Computed values

compound  symmetry  system  theory  result  measured
CsMnSb  P4/nmm  -  r2SCAN+rVV10  spin polarisation of a current along its best direction 0.0 %; largest altermagnetic splitting 0.00 eV; mean altermagnetic splitting 0.000 eV  -
BeF6Pd  P-1, #2  -  r2SCAN+rVV10  formation energy -2.15 eV/atom  -
ferrous chromate  Cmcm, #63  -  r2SCAN  formation energy -1.77 eV/atom  -
LiNaO6P2  P1, #1  -  HSE06  volume 14.4 Å³/atom  -
KS3Ta  P2_1, #4  -  HSE06  calculated band gap 0.86 eV  -
strontium hydride chloride  P4/nmm, #129  -  G₀W₀@r2SCAN  calculated excess of the least direct gap over the band gap by G0W0, before the exciton 0.00 eV  -
orthorhombic caesium lead bromide  Pnma, #62  -  r2SCAN  volume 38.5 Å³/atom  volume 39.83 Å³/atom (diffraction)
osmium tetraphosphide  P-1, #2  spin polarisation off  r2SCAN  density 6.66 g/cm³; cohesive energy 4.62 eV/atom  OsP4 (r (CdP4 type), P21/c): density 6.78 g/cm³ (298 K, X-ray density)